Simulation summary

PBE+D4 run on ordered Mg0.75Zn0.25O (P-6m2, no. 187) finished: ΔE_f = -2.4 eV per atom
r2SCAN+rVV10 run on rocksalt CrN (remark: not the ground state) finished: N(E) within ~0.2 eV of E_F = 0.319 states/eV per atom, mean carrier speed at the Fermi energy = 2.746 10⁵ m/s, spin polarization near E_F = 73.34 %, maximum local spin moment = 2.856 μ_B [experiment: ordered moment 2.4 μB (for Cr, in the orthorhombic phase below the Néel point, by neutron diffraction)]
PET-MAD-S 1.6 (machine-learned potential) run on Hg3SSeTe (P3m1, no. 156) finished: V/N = 30 Å3/atom
MACE-MPA-0 (machine-learned potential) run on MgGd2Ge2 (P4/mbm), -0.75% uniaxial strain along [001] finished: strain energy = 0.494 meV/atom, applied uniaxial stress (σ > 0 for tension) = -0.896 GPa